Simulation summary

In experiments on CoV2O6 (C2/m), the ordered moment is 4.77 μB (for Co, including a large orbital part, at 4 K, by neutron diffraction, on a powder). With DFT (PBEsol), we obtain for cobalt(II) metavanadate [C2/m] a maximum atom-resolved spin moment of 2.316 Bohr magnetons.

With PET-OMat-S (machine-learned potential), we obtain for Hf$_{2}$TiSe$_{6}$ [R$\bar{3}$] (remark: doubtful: it includes the strain energy of another functional's geometry) an E$_{f}$ of -1.23 eV/atom.

With HSE06 hybrid DFT, we obtain for the (010) facet of HfPtSi [Pnma] (7.7 Å thick film) a theoretical E$_{g}$ of 0.00 eV.

With HSE06@PBE, we obtain for a sheet of SnGeBr2I2 [P2/m] (2 layers) a theoretical E$_{g}$ of 2.38 eV.

Calculations on orthorhombic Nb2WCN2(010) [Amm2, #38] (13.3 Å thin film) with DFT (PBE) yield a surface energy per unit area of 2.94 J/m².

With DFT (PBEsol), we obtain for a neutral N vacancy (site 4 of 7) in Sc4In2AlN7 [R3m] (42-atom cell) (remark: doubtful) a theoretical largest energy gap near the Fermi level of 0.286 eV.

Calculations on the (010) surface of TiSi [Cmmm] (8.2 Å film) with DFT (PBE) yield a vacuum work function of 3.58 eV.

Calculations on Zn2SeTe [R3m] (under +0.5% of biaxial strain in the (0001) plane ({111} on the underlying cubic axes)) with DFT (PBEsol) yield a lattice constant a of 4.166 Å and a cell parameter along the c axis of 20.22 Å.

With DFT (PBEsol), we obtain for In$_{4}$N$_{3}$Cl$_{3}$ [Cm] a mean nearest-neighbour (NN) distance of chlorine for a coordination number of 2 of 2.659 Å.

With PET-OMat-S (machine-learned potential), we obtain for a neutral molybdenum vacancy defect (next to 8 Al and 2 Ni) in Mo$_{2}$CuNiAl$_{8}$ [P4/mmm] (vs. pure elements, 24 atoms/cell) a defect formation enthalpy ΔH$_{f}$ of 2.91 eV.

With DFT (PBE), we obtain for a slab cut parallel to the (10$\bar{1}$0) plane of MgIn$_{5}$ (approximately 10 Å in thickness, {11-20}-oriented in the parent hexagonal frame, cadmium in place of the outermost indium) (remark: doubtful) a D(E) averaged from about 0.2 eV below to about 0.2 eV above E$_{F}$ of 0.484 states/eV per atom.

With DFT (PBE), we obtain for the (010) facet of HfZrSi$_{2}$ [Pmc2$_{1}$] (10.6 Å thick film) a vacuum work function of 3.87 eV.

With DFT-LDA, we obtain for a 2D slab of GST-124 [R3m] (number of layers: 1) (remark: doubtful) an ionisation energy of 4.82 eV.

Calculations on YGaScInN4 [Pmm2] with DFT (PBE) yield a CBM effective mass of 0.61 m_e.

With DFT (PBE), we obtain for a neutral nitrogen vacancy defect (site 2 of 3) in Hf$_{4}$TiN$_{5}$ [R$\bar{3}$m] (vs. pure elements, 30 atoms/cell) a defect formation enthalpy ΔH$_{f}$ of 3.24 eV.

With optB86b-vdW, we obtain for a 2D slab of CaH$_{2}$O$_{2}$ [P$\bar{3}$m1] (N = 2 layers) an electron affinity χ of 1.55 eV.